[HSE06] Tb₃ZrP₄ (Cmmm, No. 65): density of states within about 0.2 eV of the Fermi energy = 0.199 states/eV per atom, spin polarization near E_F = 0.03 %, largest atomic spin magnetic moment = 6.029 μB
[LAK] Ga₃AlN₄ (Cm, No. 8): computed lowest direct bandgap = 3.106 eV [measured: Ga3AlN4 (alloy, P63mc): band gap 3.95 eV (film, 106 nm, 300 K, spectroscopic ellipsometry)]
[HLE17] WCl₆ (R-3, No. 148), external pressure of 6 GPa: computed band-gap energy = 1.48 eV
[PBEsol] Ta₂MoO₈ (Cmm2, No. 35): lowest Γ-point phonon frequency excluding acoustic modes (imaginary reported as negative) = -300.7 cm-1, strong optical absorption onset E_onset at 10 μm⁻¹ = 2.470 eV, extinction coefficient k at 589 nm = 0.067, n(193 nm) = 1.583
[PBEsol] Ir3Pd (Pmmn): density of states within about 0.2 eV of the Fermi energy = 1.475 states/eV per atom, G_H = 116.8 GPa, VRH Young's modulus = 313.8 GPa, isotropic Poisson ratio (VRH) = 0.343, polycrystalline longitudinal sound velocity = 4.949 km/s, speed of sound (shear waves, polycrystal) = 2.419 km/s
[r2SCAN] CdPbSeTe (P4/nmm), at 1 GPa: volume change = -2.171 %
[PET-OMat-S (machine-learned potential)] MnB (Cmcm, No. 63), +2% equibiaxial strain in (001): elastic strain energy = 8.964 meV per atom, mean in-plane stress σ_∥ (positive = tensile) = 8.509 GPa
[HSE06+BSE] CCl₃F (Pnma, No. 62): ground-state direct-exciton binding energy = 3.258 eV, E_opt (first bright exciton) = 4.702 eV, index of refraction n at a wavelength of 589 nm accounting for electron-hole attraction = 1.696
[PBEsol] Cu₂InGaSe₄ (I-4, No. 82): elastic stiffness coefficient c33 = 31.54 GPa, elastic stiffness coefficient c44 = 5.30 GPa, isotropic Poisson ratio (VRH) = 0.314, polycrystalline longitudinal sound velocity = 2.688 km/s, speed of sound (shear waves, polycrystal) = 1.401 km/s, θ_D^el = 161.4 K
[PBEsol] Cu2ZnZrSe4 (I-42m): average volume per atom = 22.6 Å³ per atom
[r2SCAN] BaSr₂Hg₄ (Immm, No. 71): ρ = 8.003 g/cc, ⟨d_NN⟩ = 3.172 Å, cell parameter a = 4.312 Å, lattice constant b = 5.032 Å, cell parameter along the c axis = 21.32 Å, mean radius of the first coordination shell around the mercury site = 3.024 Å
[PBEsol] SrLaGaO₄ (I4mm, No. 107), with the lattice vectors of SrLaAlO₄ (remark: without LO-TO splitting): top zone-centre optical mode = 734 cm-1 [measured: unstrained SrLaGaO4 (alloy, I4/mmm): highest zone-centre phonon 663.2 cm⁻¹ (300 K, infrared reflectance fit)]